First-principles data

We ran HSE06 hybrid DFT on monoclinic Ac₂TiO₅ (space group P2₁/c) and found that its computed Eg^dir is 5.00 eV and its computed SOC-corrected band gap is 4.87 eV. We ran HSE06 hybrid DFT on triclinic NaFe₂(AsO₄)(SO₄)₂ (space group P-1) and found that its computed Eg^dir is 3.84 eV and its computed SOC-corrected band gap is 3.80 eV. We ran HSE06 hybrid DFT on rhombohedral MgCdTe₂ (space group R-3m) and found that its computed Eg^dir is 0.43 eV and its computed SOC-corrected band gap is 0.00 eV. When Cs3Ga13As10 (space group Pm-3) is calculated with HSE06 hybrid DFT, the computed Eg^dir is 0.25 eV. As measured, Gd3Al5O12 (Ia-3d) has an optical gap of 5.87 eV (garnet, UV/vis absorption). We ran HSE06 hybrid DFT on cubic gadolinium aluminium garnet (Gd₃Al₅O₁₂) (space group Ia-3d) and found that its computed Eg^dir is 5.99 eV. When Hg4Be3SnTe8 (space group P-4) is calculated with HSE06 hybrid DFT, the computed Eg^dir is 1.07 eV and the computed SOC-corrected band gap is 0.47 eV. When B25C6N25 (space group P1) is calculated with HSE06 hybrid DFT, the computed Eg^dir is 2.80 eV, the theoretical density is 1.89 g/cm3 and the E_compound − E_competing phases is 38 meV per atom. When SrAgGeTaO6 (space group P4/nmm) is calculated with HSE06 hybrid DFT, the computed Eg^dir is 4.81 eV, the computed SOC-corrected band gap is 4.74 eV, the theoretical density is 7.83 g/cm3 and the E_compound − E_competing phases is 76 meV per atom. When Si2H2S3 (space group Pnma) is calculated with HSE06+D3, the computed Eg^dir is 4.72 eV, the theoretical density is 1.99 g/cm3 and the E_compound − E_competing phases is 36 meV per atom. As measured, BaO (NaCl type, Fm-3m) has a smallest direct gap of 3.98 eV (single crystal, 2 K, direct gap at X point). As measured, BaO (rocksalt, Fm-3m) has a band gap of 4.0 eV. When NiAs-type baria is calculated with HSE06 hybrid DFT, the computed Eg^dir is 3.91 eV and the computed SOC-corrected band gap is 3.65 eV. When GaTaO4 (P2/c) is measured, the band gap is 4.61 eV (powder, diffuse reflectance). When wolframite-type gallium orthotantalate is calculated with HSE06 hybrid DFT, the computed Eg^dir is 5.35 eV and the computed SOC-corrected band gap is 5.15 eV. When tetragonal Cu₂MoTe₄ (space group I-42m) is calculated with HSE06 hybrid DFT, the computed Eg^dir is 0.99 eV and the computed SOC-corrected band gap is 0.70 eV. We ran HSE06 hybrid DFT on tetragonal SrCuMgGaSe₄ (space group I-4) and found that its computed Eg^dir is 2.37 eV. We ran HSE06 hybrid DFT on orthorhombic BeCo₂O₄ (space group Pnma) and found that its computed Eg^dir is 3.74 eV, its theoretical density is 5.65 g/cm3 and its E_compound − E_competing phases is 29 meV per atom. We ran HSE06+D3 on orthorhombic ScClF₂ (space group Cmcm) and found that its computed Eg^dir is 5.93 eV, its theoretical density is 2.64 g/cm3 and its E_compound − E_competing phases is 45 meV per atom. We ran r²SCAN0 on tetragonal magnesium chromate(VI) (MgCrO₄) (space group I-4) and found that its computed Eg^dir is 5.64 eV, its theoretical density is 1.73 g/cm3 and its E_compound − E_competing phases is 240 meV per atom. We ran HSE06 hybrid DFT on As4SeS2 (space group Pnma) and found that its computed Eg^dir is 2.56 eV. We ran HSE06 hybrid DFT on FrPrF4 (space group Pnma) (remark: 4f levels left out) and found that its computed Eg^dir is 8.34 eV. When orthorhombic silver metagermanate (Ag₂GeO₃) (space group P2₁2₁2₁) is calculated with r2SCAN meta-GGA, the computed Eg^dir is 0.52 eV. When LiGeSe2 (P-1) is measured, the band gap is 2.08 eV (UV-visible-NIR diffuse reflectance). When LiGeSe2 (space group C2/m) is calculated with HSE06 hybrid DFT, the computed Eg^dir is 1.90 eV and the computed SOC-corrected band gap is 1.89 eV. We ran HSE06 hybrid DFT on quartz-type boron arsenate (space group P3₁21) and found that its computed Eg^dir is 6.67 eV. We ran HSE06 hybrid DFT on Au2ScInO4 (space group P-3m1) and found that its computed Eg^dir is 2.91 eV, its computed SOC-corrected band gap is 1.29 eV, its theoretical density is 8.98 g/cm3 and its E_compound − E_competing phases is 23 meV per atom. When Cu2In2O5 (space group Pna21) is calculated with HSE06 hybrid DFT, the computed Eg^dir is 2.57 eV, the theoretical density is 6.77 g/cm3 and the E_compound − E_competing phases is 3 meV per atom. We ran HSE06 hybrid DFT on K2H2C(OH)2 (space group P-1) and found that its computed Eg^dir is 4.89 eV.